Computed values

- Fe1 La1 O3 (space group No. 74), biaxially strained by -1.6% in the (001) plane: HSE06 maximum local spin moment 4.178 Bohr magnetons, ΔE vs. the undeformed cell 6.051 meV/atom, ⟨σ∥⟩ (tension positive) -5.118 GPa [expt.: unstrained Fe1 La1 O3 (Pnma): ordered moment = 3.77 μB (powder, for Fe, time-of-flight neutron diffraction)]
- Cd1 Se4 Zn3 (space group No. 8): r2SCAN enthalpy of formation -0.8 eV per atom
- F6 Ga1 Tl1 (space group No. 148): r2SCAN Voigt–Reuss–Hill shear modulus 24.67 GPa, polycrystalline Young's modulus (Hill) 59.78 GPa, elastic modulus C11 59.29 GPa, elastic modulus C12 3.62 GPa, elastic modulus C13 32.38 GPa
- 4Hb-TaSe2: vdW-DF2 density of states within about 0.4 eV of the Fermi energy 0.584 states/eV per atom
- Cu4 Ge1 Mg2 S6 Se2 Si1 (space group No. 8), under an applied pressure of 10 GPa: HSE06 calculated minimum direct band gap 2.485 eV, hole effective mass (harmonic mean over directions) 0.565 m₀
- TiTcNiAl (space group F-43m): r2SCAN volume 13 A^3/atom
- Cr1 Si1 (space group No. 14), uniaxial [100] strain of -3%: r2SCAN density of states within about 0.2 eV of the Fermi energy 0.564 states/eV per atom, ΔE vs. the undeformed cell 12.89 meV/atom, σ (uniaxial, tension positive) -11.93 GPa
- As2Se3 (space group C2/m), at 3 GPa: LDA hole effective mass (harmonic mean over directions) 0.194 m₀
- C1 Si1 (space group No. 156): SCAN0 strong-absorption onset (α = 10 μm⁻¹) 6.572 eV, reflectance at 589 nm 17.23 %, optical constant n at 589 nm 2.419, extinction coefficient k at 589 nm 0.000, optical constant n at 193 nm 3.223, extinction coefficient k at 193 nm 0.118 [expt.: C1 Si1 (4H, P63mc): refractive index = 2.64 (at 600 nm)]
- Cu2 Rh3 (space group No. 166): MACE-MPA-0 (machine-learned potential) Voigt–Reuss–Hill shear modulus 85.47 GPa, polycrystalline Young's modulus (Hill) 224.1 GPa, elastic modulus C11 342.6 GPa, elastic modulus C12 143.5 GPa, elastic modulus C13 119.5 GPa, elastic modulus C33 331.3 GPa
- Ge5 Se7 Sn2 (space group No. 166), biaxially strained by +1.5% in the (0001) plane: PBEsol ΔE vs. the undeformed cell 3.012 meV/atom, ⟨σ∥⟩ (tension positive) 1.449 GPa
- Ba1 F6 Te1 (space group No. 5): DD-r²SCANH calculated band-gap energy 8.2 eV